First-principles data

At the DFT-r2SCAN level, FeAl2N3 in I-4m2, #119 shows a cell volume per atom of 10.7 Å³ per atom.
According to DFT-HSE06, MoB2O6 in C2, #5 has a cell volume per atom of 18.4 Å³ per atom.
At the DFT-r2SCAN level, SrCa3Te4 in Pm-3m, #221 shows a cell volume per atom of 33.9 Å³ per atom.
According to DFT-r2SCAN, NiBe3 in P2_1/m, #11 has a cell volume per atom of 8.3 Å³ per atom.
In the lab, CuRhO2 (R-3m) shows a volume of 11.71 Å³/atom (diffraction). According to DFT-r2SCAN, CuRhO2 in P6_3/mmc, #194 has a cell volume per atom of 11.7 Å³ per atom.
According to DFT-r2SCAN, Rb4La2BiSbF16 in P1 has a cell volume per atom of 16.9 Å³ per atom.
According to DFT-r2SCAN, SnWMo2O8 in P-1, #2 has a cell volume per atom of 11.4 Å³ per atom.
At the r2SCAN+U level, Li3Ag4Fe2Cr3O16 in Cm shows a cell volume per atom of 11.7 Å³ per atom.
According to r2SCAN+rVV10, PbSbTe in P3m1 has a cell volume per atom of 33.3 Å³ per atom.
At the r2SCAN+rVV10 level, TlMg2SbO6 in R3, #146 shows a cell volume per atom of 11.5 Å³ per atom.
According to DFT-r2SCAN, Tb2Au2In in P4/mbm, #127 has a cell volume per atom of 23.4 Å³ per atom.
According to DFT-r2SCAN, BaMgAg4 in Cmmm, #65 has a cell volume per atom of 23.3 Å³ per atom.
At the r2SCAN+rVV10 level, Ag8TlSe in Cmcm, #63 shows a cell volume per atom of 19.2 Å³ per atom.
According to r2SCAN+rVV10, Y2BiSbTe2 in P4/nmm, #129 has a cell volume per atom of 28.8 Å³ per atom.
According to DFT-HSE06, Nb2O3F3 in P2, #3 has a cell volume per atom of 16.2 Å³ per atom.
According to DFT-r2SCAN, In3SbTe2 in Immm, #71 has a cell volume per atom of 29.4 Å³ per atom.